DFT results

Pb₂Nb₂O₃(SeO₃)₄ (C2/c), structure relaxed at the r²SCAN level by PBEsol with its own U and V => calculated electronic band gap 3.44 eV [experiment: Pb2Nb2O3(SeO3)4 (monoclinic): band gap = 3.15 eV]
half-Heusler GdPdBi by revPBE+D3 => ΔE_f -0.92 eV per atom
AlTi₄N₃ MAX phase by rev-vdW-DF2 => cell volume per atom 11.2 Å^3/atom [experiment: volume = 11.33 Å³/atom (diffraction)]
MnGeP2 (I-42d) by HSE06 => ΔE_f -0.30 eV per atom
hcp Cd (P63/mmc) by LDA, Reuss's bound, as under hydrostatic pressure => bulk modulus B_0 62 GPa [experiment: bulk modulus = 49.03 GPa (298 K)]
chromium germanium carbide MAX phase by HSE06 => orientation-averaged shear modulus G 99.0 GPa, Young's modulus of a randomly oriented polycrystal 245 GPa, effective isotropic Poisson ratio 0.236, C11 301 GPa, C12 118 GPa, C13 76.3 GPa [experiment: shear modulus = 80 GPa (ultrasound), Young's modulus = 200 GPa (polycrystal), Poisson's ratio = 0.29 (211 MAX phase)]
diaspore (aluminum oxyhydroxide) by revTPSS => length of lattice vector a 9.455 Å, b-axis lattice constant 2.855 Å, lattice parameter c 4.437 Å [experiment: a = 9.425 Å (Pbnm b is Pnma a, on the paper's own axes)]
hexagonal hafnium diboride by vdW-DF-cx => ΔE_f -1.08 eV per atom [experiment: formation enthalpy = -336.6 kJ/mol (hexagonal, 298 K)]
MnPd (Pm-3m) by r2SCAN => ΔE_f -0.55 eV per atom
zinc-blende CdTe (F-43m) by AM05 => bulk modulus B_0 38 GPa [experiment: bulk modulus = 43.7 GPa]
dimolybdenum carbide (Pbcn) by r²SCAN+D3 => ΔE_f -0.14 eV per atom [experiment: formation enthalpy = -52.3 kJ/mol, or -0.181 eV/atom (orthorhombic, 298 K)]
rocksalt thorium mononitride by optB88-vdW => ΔE_f -1.77 eV per atom [experiment: formation enthalpy = -391.2 kJ/mol (298 K)]